{"compound": "theta-Al2O3", "space_group": "C2/m", "system": "at 4.5 GPa", "method": "r2SCAN", "lowest optical phonon at the zone centre (negative if imaginary) [cm⁻¹]": 199.4, "mean lattice thermal conductivity at 300 K [W/(m K)]": 45.63, "mean lattice thermal conductivity at 300 K with a single isotope of each element [W/(m K)]": 45.72, "measured": "Al2O3 (R-3c) at ambient pressure: thermal conductivity 30 W/(m K) (300 K)"}
{"compound": "VCo", "space_group": "P4/mmm", "method": "SOGGA", "volume [Å³ per atom]": 11.2}
{"compound": "CaSrO2", "space_group": "Pnma", "method": "LDA", "electron effective mass [electron masses]": 0.40}
{"compound": "NiCaF6", "space_group": "R-3", "method": "PBEsol+U", "static dielectric constant": 6.1}
{"compound": "Ir2Zr2Ca", "space_group": "I4/mmm", "system": "(001)-plane biaxial strain: +3%", "method": "PBEsol", "lowest optical phonon at the zone centre (negative if imaginary) [cm⁻¹]": 96.23}
{"compound": "Sn2Mo6O", "space_group": "Fm-3m", "method": "r2SCAN+rVV10", "calculated band gap [eV]": 0.00}
{"compound": "ZnNiPtSc", "space_group": "I-4m2", "method": "r2SCAN", "formation energy [eV per atom]": -0.74}
{"compound": "Si2Ge3C", "space_group": "Imm2", "method": "SevenNet-0 (machine-learned potential)", "remark": "doubtful: it relaxed to a cell whose proportions differ from the given one's by over 8%", "lowest optical phonon at the zone centre (negative if imaginary) [cm⁻¹]": 101.6}
{"compound": "NiGe", "space_group": "P4/nmm", "system": "-4.5% biaxial strain in (110), no Poisson relaxation", "method": "r2SCAN", "remark": "without LO-TO splitting", "highest zone-center phonon [cm⁻¹]": 370}
{"compound": "Cu3Au3TiZr2Hf3", "space_group": "Cmm2", "method": "vdW-DF-cx", "density of states within about 0.4 eV of the Fermi level [states/eV per atom]": 0.548}
{"compound": "FrLuO2", "space_group": "P63/mmc", "method": "PBEsol", "lowest optical phonon at the zone centre (negative if imaginary) [cm⁻¹]": 33.14, "mean electronic relative permittivity": 4.642, "long-wavelength refractive index (mean over directions)": 2.155, "birefringence (extraordinary less ordinary index)": -0.075}
{"compound": "CaAgRbH4", "space_group": "I4mm", "method": "rev-vdW-DF2", "calculated band gap [eV]": 1.49}